Simulation summary

PBE+D3(BJ) predicts that rock-salt aluminium nitride has a V/N of 8.2 Å^3/atom. Measurements on AlN (P63mc) find a volume of 10.43 Å³/atom (diffraction).

r2SCAN+D3(BJ) gives cadmium dichloride (CdCl2) (R-3m) a V/N of 24.7 Å^3/atom. Experimentally, it has a volume of 24.94 Å³/atom (diffraction).

PET-OMAD-S (machine-learned potential) predicts that PbSi7 (R3m) has a V/N of 22.0 Å^3/atom.

PBE gives KInTe2 (I4/mcm) a V/N of 36.4 Å^3/atom. In the lab, it shows a volume of 33.78 Å³/atom (296 K, diffraction).

PBEsol predicts that Au2P3 (C2/m) has a V/N of 18.8 Å^3/atom. As measured, it has a volume of 18.77 Å³/atom (diffraction).

PBE predicts that VSn3O8 (Immm) has a V/N of 12.0 Å^3/atom.

PET-OMAD-S (machine-learned potential) gives Pd6BiSb3Se4 (Cm) a V/N of 20.4 Å^3/atom.

non-SCC DFTB (tight binding) predicts that orthorhombic tridymite (silicon(IV) oxide) (C2221) has a V/N of 13.9 Å^3/atom. Measurements on it find a volume of 15.08 Å³/atom (diffraction).